GW (G0W0@PBE) run on ScCu2AlO4 [P-3m1] finished: computed VBM–CBM gap = 3.00 eV
HSE06 run on InGa4As5 [R3m] finished: computed VBM–CBM gap = 0.86 eV; vs experimental value: Ga0.8In0.2As (alloy, F-43m): band gap = 1.13 eV (film, 300 K, direct, epitaxial single crystal on (100) GaAs, n = 1e17 to 1e18 cm-3, electroreflectance)
HSE06@PBE run on GeSiO4 [C2], +2.4% uniaxial strain along [100], other dimensions held finished: computed VBM–CBM gap = 5.55 eV
HSE06 run on Y2Al3BN6 [P3m1], using the Sc2Al3BN6 cell parameters finished: computed VBM–CBM gap = 2.67 eV
HSE06 run on Cd2TiSiO6 [Fm-3m], using the Ca2TiSiO6 cell parameters finished: computed VBM–CBM gap = 2.06 eV
HSE06@PBE run on SiGe [Cm] finished: computed VBM–CBM gap = 1.04 eV; vs experimental value: Si0.5Ge0.5 (alloy, amorphous): optical gap = 1.43 eV (film, hydrogenated a-Si,Ge:H, about 50 at.% Ge, magnetron sputtered, Tauc plot)
PBE run on MgZnGe2O6 [R3] finished: computed VBM–CBM gap = 2.72 eV
HSE06@PBE run on GaAl2N3 [P3m1], +2% [0001] uniaxial strain finished: computed VBM–CBM gap = 4.13 eV; vs experimental value: GaAl2N3 (alloy, P63mc): band gap = 4.87 eV (film, optical transmittance and reflectance)
LDA run on SrPbHf2O6 [I-42m] finished: computed VBM–CBM gap = 3.39 eV
AM05 run on NbMoS3Se, two-dimensional crystal, both in-plane lattice constants changed by -1% finished: computed VBM–CBM gap = 0.00 eV
HSE06 run on ZrSnO4, sheet finished: computed VBM–CBM gap = 4.45 eV
revPBE run on BiSbSe3 [Cc], -1% biaxial strain in the (100) plane finished: computed VBM–CBM gap = 0.73 eV
r2SCAN run on B3 ZnO finished: computed VBM–CBM gap = 1.06 eV; vs experimental value: band gap = 3.27 eV (zinc blende)
GW (G0W0@PBE) run on HfZrS4 [P-3m1] finished: computed VBM–CBM gap = 1.55 eV
GW (G0W0@LDA) run on Zr2S3Se [P3m1] finished: computed VBM–CBM gap = 0.85 eV
HSE06+D3(BJ) run on Bi2SSeTe [R3m] finished: computed VBM–CBM gap = 0.54 eV
mBJ run on Sn3HfF10 [Pmmm] finished: computed VBM–CBM gap = 3.03 eV
r2SCAN run on SnSi3 [P-4m2], (110)-plane biaxial strain: +2% finished: computed VBM–CBM gap = 0.20 eV
WC run on In2GaP3 [I-4m2] finished: computed VBM–CBM gap = 0.78 eV
HSE06 run on Li2VNbO6 [R3], on the lattice of Li2TaNbO6 finished: computed VBM–CBM gap = 3.91 eV
HSE06@PBE run on Sr2SnZrO6 [Amm2], pressurized to 4 GPa finished: computed VBM–CBM gap = 4.31 eV
LDA run on HfZrTi2N4 [Pmmm] finished: computed VBM–CBM gap = 0.00 eV
PBE+D3(BJ) run on Hg2Zn4Se3Te3 [P3m1] finished: computed VBM–CBM gap = 0.00 eV
WC run on wurtzite ZnTe [P63mc], at 6 GPa finished: computed VBM–CBM gap = 1.89 eV; vs experimental value: ZnTe (P63mc): band gap = 2.3 eV (nanostructure, micro-photoluminescence of single nanowires at room temperature)
HSE06 run on cubic PbTiO3 [Pm-3m] finished: computed VBM–CBM gap = 2.76 eV
PBEsol run on Cd2MnO4 [Fmmm], at 5 GPa finished: computed VBM–CBM gap = 0.00 eV
PBE run on BAlSb2 [P-4m2], +1.2% [110] uniaxial strain finished: computed VBM–CBM gap = 0.00 eV
HSEsol run on Pt2NI [P-4m2] finished: computed VBM–CBM gap = 0.00 eV
r2SCAN run on PbMg3S4 [R3m], at 1 GPa finished: computed VBM–CBM gap = 1.73 eV
HSE03 run on Sc2GeSiO7 [Cm] finished: computed VBM–CBM gap = 6.14 eV
HSE06 run on LaYV2O6 [P-3m1], treated as non-magnetic finished: computed VBM–CBM gap = 0.00 eV
GW (G0W0@PBE) run on cubic BAs finished: computed VBM–CBM gap = 1.74 eV; vs experimental value: band gap = 1.82 eV (cubic (zinc blende), single crystal, 300 K, UV-visible absorption)